Calculated properties

[DFT-PBE] Ba2ZrTiO6 (P4/mmm), -2% biaxial strain in the (001) plane: strain perpendicular to the (001) plane = 1.353 %
[SevenNet-l3i5 (machine-learned potential)] Sn3Zn2S5 (I4/mmm): lowest q = 0 optical phonon frequency ν_opt (minus sign if imaginary) = -111.6 cm⁻¹
[DFT-PBE] RbAgAu6S4 (Cm), +2% uniaxial strain along [010]: directional harmonic mean hole mass ⟨1/m_h*⟩⁻¹ = 1.891 m0, total energy per atom referenced to zero strain = 4.732 meV/atom, uniaxial stress (+ tensile, − compressive) = 2.724 GPa
[DFT-r2SCAN] Pt3IrSi4 (Pm) (remark: doubtful: it includes the strain energy of another functional's geometry): E_f = -0.74 eV atom⁻¹
[PBE+D3(BJ)] Pt4SSe4Te3 (P3m1), +0.75% equibiaxial strain in (0001): strain perpendicular to the (0001) plane = -0.911 %
[DFT (LDA)] AgRbCsAsCl6 (F-43m), same cell size and shape as CsRbAgSbCl6: directional harmonic mean hole mass ⟨1/m_h*⟩⁻¹ = 0.458 m0
[DFT-PBEsol] Al2BP3 (I-4m2): volume = 17.2 Å³ per atom
[HSE06@PBE] Mo2SeTe3 (P3m1): calculated minimum direct energy gap = 1.249 eV
[DFT-r2SCAN] Al2ScBiO6 (R3) (remark: doubtful: it includes the strain energy of another functional's geometry): E_f = -2.90 eV atom⁻¹
[WC] W2NbTaS8 (P-6m2): electronic density of states near the Fermi level (within about 0.4 eV) = 0.341 states/eV per atom
[DFT-r2SCAN] Pt5Fe3 (Pm): calculated energy gap = 0.00 eV
[DFT-PBE] WNb4Si (P4/mcc): volume = 17.6 Å³ per atom
[DFT-PBEsol] Zn2Cd2S3Se (P3m1): conduction-band effective mass = 0.12 m0
[DFT-PBEsol] NiFeRu2 (C2/m), +1.2% equibiaxial strain in (001): first-shell Fe bond distance (max.) = 2.623 angstrom, strain perpendicular to the (001) plane = -1.061 %
[DFT-r2SCAN] Si3GeSn2 (Imm2), +2% equibiaxial strain in (001): first-shell Sn bond distance (max.) = 2.761 angstrom, strain perpendicular to the (001) plane = -1.592 %
[DFT (LDA)] InGaTe2 (P3m1): volume = 31.7 Å³ per atom
[DFT-r2SCAN] Co7Mo3Nb2W (R3m), +1.5% equibiaxial strain in (11-20) (remark: doubtful): volume = 13.4 Å³ per atom
[HSE03] BaSn3O4 (Cm): calculated energy gap = 1.13 eV
[DFT-r2SCAN] CsCl-type LiAg: volume = 15.6 Å³ per atom [experiment: volume 15.90 Å³/atom (diffraction)]
[DFT-PBEsol] Sr2ZrTiO6 (P4mm): mass density = 5.200 g cm⁻³, average nearest-neighbor distance ⟨d_NN⟩ = 2.077 angstrom, lattice parameter along the a axis = 5.638 angstrom, c = 4.122 angstrom, mean Sr-site bond distance (CN = 12) = 2.859 angstrom
[DFT (LDA)] Nb4C2PS (P-6m2), -2.4% equibiaxial strain in (0001): electronic density of states near the Fermi level (within about 0.2 eV) = 0.419 states/eV per atom
[DFT-PBE] AlInPSb (R3m): lattice parameter along the a axis = 4.259 angstrom, c = 21.30 angstrom, mass density = 4.386 g cm⁻³, average nearest-neighbor distance ⟨d_NN⟩ = 2.582 angstrom, shortest center-to-vertex distance in the P coordination polyhedron = 2.539 angstrom, first-shell P bond distance (max.) = 2.575 angstrom
[DFT-PBE] pyrochlore-type In2Si2O7, P = 6 GPa: calculated energy gap = 2.15 eV
[MACE-MPA-0 (machine-learned potential)] CaC2-type LuC2: volume = 12.7 Å³ per atom